DFT results

Co₄In₃Mn [#166] (+1% biaxial strain in the (0001) plane) was studied in DFT-r2SCAN, where its magnetization M equals 1.0 μ_B/atom.

Within r2SCAN+rVV10, As₉S₂Se₄ [#2] (remark: doubtful: it includes the strain energy of another functional's geometry) is found to have an enthalpy of formation of 0.0 eV/atom.

Within PBEsol+SOC, DyPtSb [#119] (at 3 GPa) is found to have a computed E_gap of 0.0 eV.

Within DFT-r2SCAN, BGaP₂ [#156] (+1.6% biaxial strain in the (11-20) plane) is found to have a perpendicular strain ε⊥ along the (112̄0) normal of -0.593 %.

Ca₂PtRhSi₂ [#11] was studied in PET-OMat-S (machine-learned potential), where its average volume per atom equals 20 Å³ per atom.

CsV2S2O [P4/mmm] was studied in DFT-r2SCAN, where its lattice constant a equals 3.967 angstrom, its unit cell dimension c equals 7.581 angstrom, its crystal density equals 4.383 g cm⁻³ and its nearest-neighbor distance averaged over all atoms equals 2.433 angstrom. As measured, CsV2S2O (P4/mmm) has a = 3.946, c = 7.479 Å (X-ray diffraction).

Within DFT-r2SCAN, CuO₆SeSr₂ [#87] (on the lattice of Sr2CuTeO6) is found to have a magnetization M of 0.1 μ_B/atom.

CaOSnSr₂ [#123] was studied in DFT-PBEsol, where its bulk modulus equals 52 GPa.